Computed values

Au$_2$Mg$_3$ (R$\bar{3}$m, #166), at the lattice parameters of Au$_2$Ag$_3$
functional: MS0
theoretical band gap: 0.0 eV

alpha-SrSiO3 (C2/c), +1.6% biaxial strain in the (100) plane
functional: HSE
volume: 15 Å³ per atom
observed: unstrained SrSiO3 (C2/c): volume = 14.87 Å³/atom (293 K, diffraction)

Ge$_5$Si$_3$ (R3m, #160), -1.2% [11$\bar{2}$0] uniaxial strain
functional: HSE
lowest optical phonon at the zone centre (negative if imaginary): 62.80 cm⁻¹

Hf$_2$Zr$_2$Se$_3$S$_2$Te$_3$ (Pm, #6)
functional: vdW-DF-cx
density of states within about 0.4 eV of the Fermi level: 0.201 states/eV per atom

TaAuAl (P6$_3$/mmc, #194)
functional: HSE
bulk modulus: 183 GPa

Ti$_2$MoAl (P4$_2$/mmc, #131)
functional: HSE
energy of formation: -0.2 eV per atom

RbLi2YCl6 (R-3, rhombohedral), at 4 GPa
functional: revM06
theoretical smallest direct gap: 8.626 eV

TiIrPtCo (Pmmm, #47)
functional: r²SCAN
remark: without LO-TO splitting
top optical phonon: 246 cm⁻¹

Sr$_4$SeS$_5$ (Cm, #8)
functional: OFR2
energy of formation: -1.7 eV per atom

Sc$_2$InN$_3$ (Immm, #71), (010) biaxial strain, ε = +1.6%
functional: HSE
theoretical smallest direct gap: 2.774 eV

Ga$_2$AlSb$_2$As (Imm2, #44)
functional: GGA-PBEsol
density: 5.053 g/cm³
mean distance to the nearest neighbour: 2.523 Å
lattice constant a: 4.226 Å
lattice constant b: 12.66 Å
lattice constant c: 5.955 Å
mean distance from the Sb site to its 4 nearest neighbours: 2.638 Å

YInCu$_2$O$_4$ (R$\bar{3}$m, #166), 1:1 superlattice
functional: GGA-PBEsol
remark: doubtful
static permittivity: 10